{"compound": "Cl3 Cs1 Cu2", "space_group": "Cmcm", "method": "SevenNet-0 (machine-learned potential)", "volume per atom [Å³ per atom]": 27.1, "experiment": "volume 26.32 Å³/atom (diffraction)"}
{"compound": "WSe2", "system": "sheet, +1% biaxial strain in its plane", "method": "PBEsol", "remark": "without LO-TO splitting", "top zone-centre optical mode [1/cm]": 307}
{"compound": "PtTe2", "space_group": "P-3m1", "method": "PBE+D3(BJ)", "density [g/cm^3]": 10.35, "nearest-neighbor distance averaged over all atoms [Å]": 2.705, "lattice parameter along the a axis [Å]": 4.052, "c lattice constant [Å]": 5.081, "mean bond length between the Te site and its 3 nearest neighbours [Å]": 2.705, "experiment": "density 10.16 g/cm³ (moncheite), a = 4.01, c = 5.201 Å (CdI2 type)"}
{"compound": "P2O2S", "space_group": "I4/mmm", "method": "MACE-MPA-0 (machine-learned potential)", "formation energy [eV per atom]": -0.17}
{"compound": "Ag2 I3 Tl1", "space_group": "Cmcm", "method": "PBEsol", "m_h* (harmonic average over directions) [mₑ]": 0.767, "Hill shear modulus [GPa]": 7.13, "Young's modulus (Voigt–Reuss–Hill average) [GPa]": 18.78, "Poisson's ratio from the Hill-averaged bulk and shear moduli": 0.317, "polycrystalline longitudinal elastic wave velocity v_l [km/s]": 2.046}
{"compound": "BaMgC2O6", "space_group": "R-3m", "method": "PBE+D3", "m_h* (harmonic average over directions) [mₑ]": 1.906}
{"compound": "ordered MoSe1.5Te0.5", "space_group": "P3m1", "method": "GW (G0W0@PBEsol)", "calculated band-gap energy [eV]": 1.06, "experiment": "MoSe1.5Te0.5 (alloy, P63/mmc): optical gap 1.42 eV (1 layer, photoluminescence peak)"}
{"compound": "Nb1 O8 Sc2 Ta1", "space_group": "C2", "method": "SevenNet-l3i5 (machine-learned potential)", "remark": "without LO-TO splitting", "top zone-centre optical mode [1/cm]": 784}
{"compound": "Co1 Cu1 Ni1 Sn1", "space_group": "P21/m", "method": "PBE", "lattice parameter along the a axis [Å]": 4.713, "lattice constant b [Å]": 4.276, "c lattice constant [Å]": 5.350, "density [g/cm^3]": 9.239, "nearest-neighbor distance averaged over all atoms [Å]": 2.570, "interaxial angle β in the conventional cell [°]": 91.25}
{"compound": "Fe1 Mg1 O3", "space_group": "R-3", "system": "+2% biaxial strain parallel to (0001)", "method": "PBEsol", "net magnetic moment μ [μB per atom]": 0.40}
{"compound": "O5 Si1 Zn3", "space_group": "P4/nmm", "system": "+1% biaxial strain parallel to (001)", "method": "LDA", "electron effective mass m* [mₑ]": 0.27}
{"compound": "InGa4AlN6", "space_group": "Cm", "system": "+2% uniaxial strain along [100], other dimensions held", "method": "LDA", "calculated band-gap energy [eV]": 1.55}